According to r2SCAN meta-GGA, Ag2GaSbSe4 (Cmme) has a D_calc of 6.781 g/cm^3, a mean NN distance of 2.700 Å, a cell length a of 7.929 Å, a length of lattice vector b of 11.26 Å, a c-axis length of 7.931 Å and an average distance from the Ga site to its 6 nearest neighbors of 2.721 Å. At the r2SCAN meta-GGA level, WAu3 (Pmmn) shows a D_calc of 19.04 g/cm^3, a mean NN distance of 2.769 Å, a cell length a of 4.661 Å, a length of lattice vector b of 6.003 Å, a c-axis length of 4.829 Å and an average distance from the Au site to its 12 nearest neighbors of 2.886 Å. At the r2SCAN meta-GGA level, PbHg2Se2Te (P3m1) shows a D_calc of 9.161 g/cm^3, a cell length a of 4.256 Å and an average distance from the Hg site to its 6 nearest neighbors of 2.952 Å. At the r2SCAN meta-GGA level, Ti2Ta3Hf3 (Immm) shows a D_calc of 12.64 g/cm^3, a mean NN distance of 2.852 Å, a cell length a of 3.432 Å, a length of lattice vector b of 4.768 Å, a c-axis length of 18.84 Å and an average distance from the Hf site to its 8 nearest neighbors of 2.951 Å. At the r2SCAN meta-GGA level, BaLa2N2 (I4/mmm) shows a D_calc of 5.438 g/cm^3, a mean NN distance of 2.746 Å, a cell length a of 4.620 Å, a c-axis length of 12.68 Å and an average distance from the La site to its 4 nearest neighbors of 2.452 Å. At the r2SCAN meta-GGA level, Ir3RuSe8 (R-3) shows a D_calc of 9.913 g/cm^3, a mean NN distance of 2.484 Å, a cell length a of 8.532 Å, a c-axis length of 10.44 Å and an average distance from the Se site to its 3 nearest neighbors of 2.495 Å. As measured, SnTe (Fm-3m) has a density of 6.15 g/cm³ (solid at the melting point). According to rVV10, tin(II) telluride (P21/m) has a D_calc of 6.071 g/cm^3, a mean NN distance of 2.975 Å, a cell length a of 4.568 Å, a length of lattice vector b of 4.645 Å, a c-axis length of 6.686 Å and a conventional-cell β of 108.3 deg. In experiments on CsCN (Pm-3m), the density is 3.34 g/cm³. According to DFT (PBEsol), cesium cyanide (Pmmn) has a D_calc of 2.910 g/cm^3, a mean NN distance of 1.842 Å, a cell length a of 4.717 Å, a length of lattice vector b of 6.778 Å, a c-axis length of 5.674 Å and an average distance from the Cs site to its 8 nearest neighbors of 3.349 Å. At the DFT (PBEsol) level, Co3AlCu2 (Amm2) shows a D_calc of 8.219 g/cm^3, a mean NN distance of 2.441 Å, a cell length a of 3.579 Å, a length of lattice vector b of 3.534 Å, a c-axis length of 10.57 Å and an average distance from the Al site to its 12 nearest neighbors of 2.535 Å. As measured, AgScO2 (R-3m) has a = 3.211, c = 18.538 Å (3-layer polytype, powder). According to HSE06 hybrid DFT, delafossite AgScO2 (R-3m) has a D_calc of 5.540 g/cm^3, a mean NN distance of 2.085 Å, a cell length a of 3.217 Å, a c-axis length of 18.55 Å and an average distance from the Ag site to its 2 nearest neighbors of 2.075 Å. Measurements on SnSe2 (trigonal, P-3m1) find a density of 6.01 g/cm³. At the r2SCAN meta-GGA level, tin(IV) selenide (C2/c) shows a D_calc of 4.635 g/cm^3, a mean NN distance of 2.538 Å, a cell length a of 9.956 Å, a length of lattice vector b of 17.99 Å, a c-axis length of 10.00 Å and a conventional-cell β of 117.7 deg. According to r2SCAN meta-GGA, Ba2LuBiO6 (P4/mmm) (P4/mmm atomic arrangement with 33% mixed pairs) has a D_calc of 7.941 g/cm^3 and a mean NN distance of 2.275 Å.